Task: estimate the r2SCAN result for CaTi2O5 (Pmmn) (under 15 GPa).
Answer: computed E_g^dir 2.426 eV

Task: estimate the PBE+U result for copper peroxide (CuO2) (Fd-3m) (under 8 GPa).
Answer: magnetic moment 0.33 μ_B/atom

Q: What does PBE give for Ag2InGaS4 (I-4) (uniaxially strained by -0.8% along [001])?
A: The cell volume per atom is 23.6 Å³/atom.

Q: What does PBE give for LiNbO3-type MgTiO3 (R3c)?
A: The cell volume per atom is 10.5 Å³/atom.
As measured, MgTiO3 (R-3) has a volume of 10.25 Å³/atom (diffraction).

Task: estimate the SevenNet-l3i5 (machine-learned potential) result for TiGeC2 (P3m1) (remark: without LO-TO splitting).
Answer: highest Γ-point phonon frequency 646 cm-1

Q: What does PBE give for LaZnPO (P4/nmm) (+1% biaxial (100) strain at constant perpendicular cell length)?
A: The electron effective mass m* is 0.26 m_e.

Task: estimate the PBEsol result for TaSbO5 (I4mm).
Answer: electron effective mass m* 0.93 m_e

Task: estimate the r2SCAN result for WMoS2Se2 (Pm) (remark: doubtful).
Answer: electron effective mass m* 0.63 m_e

Task: estimate the r2SCAN result for Gd2EuO3 (Imm2) (+4.5% strain along the [100] axis, no transverse cell relaxation) (remark: doubtful: the cells may be in different spin or electronic states, so their differences needn't come from the stated change).
Answer: density of states N(E) averaged over approximately E_F ± 0.4 eV 0.546 states/eV per atom and largest local magnetic moment (spin contribution) 6.807 Bohr magnetons

Task: estimate the PBE+U result for Mg4FeAlO7 (P63/mmc).
Answer: lattice parameter a 3.237 angstrom and cell parameter along the c axis 32.41 angstrom

Task: estimate the PBE result for cubic Ba2BiTaO6 (Fm-3m).
Answer: computed band gap E_g 2.65 eV
Measurements on Ba2BiTaO6 (R-3) find a band gap of 3.2 eV (film, 40 nm, optical absorption).

Q: What does WC give for a sheet of SrBiTe2F?
A: The electron effective mass m* is 0.13 m_e.